{"formula": "HfN₂Zn", "sg": "R3̄m", "xc": "PBEsol", "remark": "without LO-TO splitting", "highest zone-center phonon [cm⁻¹]": 812}
{"formula": "ordered In₀.₅Al₀.₅P₀.₅Sb₀.₅", "sg": "P4̄m2", "xc": "LDA", "remark": "without LO-TO splitting", "highest zone-center phonon [cm⁻¹]": 379}
{"formula": "MgO₃Sn", "sg": "P2₁/m", "case": "-2.4% uniaxial strain along [010]", "xc": "optB88-vdW", "remark": "without LO-TO splitting", "highest zone-center phonon [cm⁻¹]": 685}
{"formula": "Au₄Cr", "sg": "I4/m", "xc": "r2SCAN", "remark": "not the ground state; without LO-TO splitting", "highest zone-center phonon [cm⁻¹]": 174}
{"formula": "fluorite-type NiSi₂", "case": "+3% uniaxial strain along [110]", "xc": "PBEsol", "remark": "without LO-TO splitting", "highest zone-center phonon [cm⁻¹]": 354}
{"formula": "TlLaTe2", "sg": "R3m", "xc": "r2SCAN", "remark": "without LO-TO splitting", "highest zone-center phonon [cm⁻¹]": 133}
{"formula": "BaMg₂S₃", "sg": "P3̄m1", "xc": "PBEsol", "remark": "without LO-TO splitting", "highest zone-center phonon [cm⁻¹]": 342}
{"formula": "OTi₆", "sg": "P3̄1m", "case": "+1% biaxial strain in the (11-20) plane", "xc": "HSE06", "remark": "without LO-TO splitting", "highest zone-center phonon [cm⁻¹]": 502}
{"formula": "Ru₂Si", "sg": "I4/mmm", "case": "on the lattice of Pt2Si", "xc": "MACE-MPA-0 (machine-learned potential)", "remark": "doubtful; without LO-TO splitting", "highest zone-center phonon [cm⁻¹]": 301}
{"formula": "RbAg2AuS2", "sg": "C2/m", "xc": "PBEsol", "remark": "without LO-TO splitting", "highest zone-center phonon [cm⁻¹]": 354}
{"formula": "A15 IrTi₃", "sg": "Pm3̄n", "case": "+3.6% biaxial strain in the (001) plane, other dimensions held", "xc": "PBEsol", "remark": "without LO-TO splitting", "highest zone-center phonon [cm⁻¹]": 304}
{"formula": "Al₄NPSb₂", "sg": "Amm2", "xc": "HSE06", "remark": "without LO-TO splitting", "highest zone-center phonon [cm⁻¹]": 549}
{"formula": "HgKPSr", "sg": "F4̄3m", "xc": "PET-MAD-S 1.6 (machine-learned potential)", "remark": "without LO-TO splitting", "highest zone-center phonon [cm⁻¹]": 161}
{"formula": "CaInRh₂Si", "sg": "I4mm", "case": "at 5 GPa", "xc": "PET-MAD-S 1.6 (machine-learned potential)", "remark": "without LO-TO splitting", "highest zone-center phonon [cm⁻¹]": 400}
{"formula": "CsF₆Os", "sg": "R3̄", "case": "+3% uniaxial strain along [1-100], other dimensions held", "xc": "r2SCAN", "remark": "without LO-TO splitting", "highest zone-center phonon [cm⁻¹]": 672}
{"formula": "As₂GeMg", "sg": "I4̄2d", "case": "at 1.5 GPa", "xc": "PET-OMat-S+D3(BJ) (machine-learned potential)", "remark": "without LO-TO splitting", "highest zone-center phonon [cm⁻¹]": 308}
{"formula": "Hf2ZrTi3N6", "sg": "C2/m", "case": "+1.6% uniaxial strain along [100], other dimensions held", "xc": "r2SCAN", "remark": "without LO-TO splitting", "highest zone-center phonon [cm⁻¹]": 545}
{"formula": "NiAl", "sg": "P213", "xc": "PBEsol", "remark": "without LO-TO splitting", "highest zone-center phonon [cm⁻¹]": 397}
{"formula": "LaWN3", "sg": "P21/m", "case": "on the lattice of YWN3", "xc": "r2SCAN", "remark": "without LO-TO splitting", "highest zone-center phonon [cm⁻¹]": 1001}
{"formula": "Ni₅Ta", "sg": "Cmmm", "case": "-1.5% biaxial strain in the (001) plane", "xc": "PBEsol", "remark": "without LO-TO splitting", "highest zone-center phonon [cm⁻¹]": 288}
{"formula": "BiI₆In₂Li", "sg": "R3", "xc": "HSE06", "remark": "without LO-TO splitting", "highest zone-center phonon [cm⁻¹]": 163}
{"formula": "CaLaRu₂Sn₂", "sg": "P4mm", "case": "+1.5% biaxial strain in the (001) plane", "xc": "r2SCAN", "remark": "without LO-TO splitting", "highest zone-center phonon [cm⁻¹]": 204}
{"formula": "Cd₄S₅Sn", "sg": "I4/mmm", "case": "at 2 GPa", "xc": "r2SCAN", "remark": "without LO-TO splitting", "highest zone-center phonon [cm⁻¹]": 278}
{"formula": "NaHTe", "sg": "P21/m", "xc": "MACE-MPA-0 (machine-learned potential)", "remark": "doubtful: it relaxed to a cell whose proportions differ from the given one's by over 8%; without LO-TO splitting", "highest zone-center phonon [cm⁻¹]": 2043}
{"formula": "Al₂CaO₄", "sg": "Cmcm", "xc": "PBEsol", "remark": "without LO-TO splitting", "highest zone-center phonon [cm⁻¹]": 760}
{"formula": "GaK₂O₄Y", "sg": "P2/m", "xc": "HSE06", "remark": "without LO-TO splitting", "highest zone-center phonon [cm⁻¹]": 559}
{"formula": "Ca₂CdO₃", "sg": "P3̄m1", "xc": "PBEsol", "remark": "without LO-TO splitting", "highest zone-center phonon [cm⁻¹]": 490}
{"formula": "SC16 AlAs", "case": "on the lattice of GaAs", "xc": "PET-MAD-S 1.6+D3(BJ) (machine-learned potential)", "remark": "without LO-TO splitting", "highest zone-center phonon [cm⁻¹]": 375, "expt.": "unstrained AlAs (zinc blende, F-43m): highest zone-centre phonon = 363 cm⁻¹ (Raman)"}
{"formula": "Be₃CdS₃Se", "sg": "Pmm2", "xc": "MACE-MPA-0 (machine-learned potential)", "remark": "without LO-TO splitting", "highest zone-center phonon [cm⁻¹]": 570}
{"formula": "Au₃Cd₂Si", "sg": "R3̄m", "case": "on the lattice of Cd2Ni3Si", "xc": "PBEsol", "remark": "without LO-TO splitting", "highest zone-center phonon [cm⁻¹]": 602}
{"formula": "C₃NbTiW", "sg": "P3m1", "xc": "PBEsol", "remark": "without LO-TO splitting", "highest zone-center phonon [cm⁻¹]": 672}
{"formula": "Al₂GeS", "sg": "I4̄2d", "case": "-1% biaxial strain in the (110) plane", "xc": "LDA", "remark": "without LO-TO splitting", "highest zone-center phonon [cm⁻¹]": 401}